Calculated properties

At the MACE-MPA-0 (machine-learned potential) level, Pd3Pt3Cu4 in P2/m (1 + 1 superlattice) shows a G_VRH of 61.12 GPa, an aggregate Young's modulus Y (VRH) of 164.1 GPa, a polycrystalline Poisson's ratio ν (Hill average) of 0.343, a polycrystalline P-wave velocity of 4.352 km s⁻¹, a vt (polycrystal) of 2.130 km s⁻¹ and a Debye temperature from elastic constants of 293.6 K. At the PET-MAD-S 1.6 (machine-learned potential) level, InAl2NAs2 in P3m1 shows a G_VRH of 41.81 GPa, an aggregate Young's modulus Y (VRH) of 107.2 GPa, an elastic stiffness coefficient c11 of 146.9 GPa, an elastic stiffness coefficient c12 of 50.07 GPa, an elastic stiffness coefficient c13 of 43.71 GPa and an elastic stiffness coefficient c33 of 168.9 GPa. According to MACE-MPA-0 (machine-learned potential), Mg4Ag6InHg in P2/m, No. 10 (superlattice with a 1 + 1 repeat) has a G_VRH of 15.17 GPa, an aggregate Young's modulus Y (VRH) of 42.05 GPa, a polycrystalline Poisson's ratio ν (Hill average) of 0.386, a polycrystalline P-wave velocity of 3.247 km s⁻¹, a vt (polycrystal) of 1.398 km s⁻¹ and a Debye temperature from elastic constants of 176.5 K. At the PET-OMat-S (machine-learned potential) level, Sn3Pb3Se2Te4 in Pm, No. 6 shows a G_VRH of 15.26 GPa, an aggregate Young's modulus Y (VRH) of 39.37 GPa, a max. Γ phonon freq. (computed cell) of 135.8 1/cm, a polycrystalline Poisson's ratio ν (Hill average) of 0.290, a polycrystalline P-wave velocity of 2.727 km s⁻¹ and a vt (polycrystal) of 1.484 km s⁻¹. At the SevenNet-l3i5 (machine-learned potential) level, NbVC2 in P4/mmm, No. 123 (superlattice with a 1 + 1 repeat) shows a G_VRH of 157.7 GPa, an aggregate Young's modulus Y (VRH) of 405.2 GPa, a polycrystalline Poisson's ratio ν (Hill average) of 0.285, a polycrystalline P-wave velocity of 8.865 km s⁻¹, a vt (polycrystal) of 4.859 km s⁻¹ and a Debye temperature from elastic constants of 738.0 K. According to PET-MAD-S 1.6 (machine-learned potential), cubic GaN has a G_VRH of 110.2 GPa, an aggregate Young's modulus Y (VRH) of 276.9 GPa, an elastic stiffness coefficient c11 of 273.8 GPa, an elastic stiffness coefficient c12 of 147.2 GPa, an elastic stiffness coefficient c44 of 159.8 GPa and a polycrystalline Poisson's ratio ν (Hill average) of 0.256. Experimentally, it has a C11 of 285 GPa (4.7 K, picosecond acoustics). Experimentally, GaN (F-43m) has a Young's modulus of 293 GPa (film, Berkovich nanoindentation), a C12 of 149 GPa (film, 515 nm, 295 K, surface Brillouin scattering) and a C44 of 157.7 GPa (film, 515 nm, 295 K, surface Brillouin scattering). Experimentally, GaN (P63mc) has a shear modulus of 123 GPa (isotropic average of measured elastic constants) and a Poisson's ratio of 0.183 (298 K). At the PET-OMat-S (machine-learned potential) level, MnPtNi6 in P4/mmm, No. 123 (superlattice with a 1 + 1 repeat) shows a G_VRH of 85.03 GPa, an aggregate Young's modulus Y (VRH) of 220.9 GPa, a polycrystalline Poisson's ratio ν (Hill average) of 0.299, a polycrystalline P-wave velocity of 5.269 km s⁻¹, a vt (polycrystal) of 2.821 km s⁻¹ and a Debye temperature from elastic constants of 413.2 K. At the MACE-MPA-0 (machine-learned potential) level, Mn6O in P-31m, No. 162 shows a G_VRH of 43.12 GPa, an aggregate Young's modulus Y (VRH) of 106.4 GPa, an elastic stiffness coefficient c11 of 102.5 GPa, an elastic stiffness coefficient c12 of 36.93 GPa, an elastic stiffness coefficient c13 of 46.35 GPa and an elastic stiffness coefficient c33 of 145.8 GPa.